DFT results

formula; symmetry; system; functional; remark; result; experiment
chalcopyrite ZnGeAs2; I-42d; Ni substituting for Zn, 1 in 8; hybrid DFT (HSE06); -; "calculated widest gap near the Fermi level 0.465 eV; calculated gap between filled and empty levels 0.000 eV"; undoped ZnGeAs2 (I-42d): band gap = 1.15 eV
In4Se3S; Imm2; neutral In on the Se site (site 1 of 3), 32 atoms per supercell, pure elements as reference; HSE06+D3(BJ); doubtful: it includes the strain energy of another functional's geometry; defect formation energy 3.12 eV; -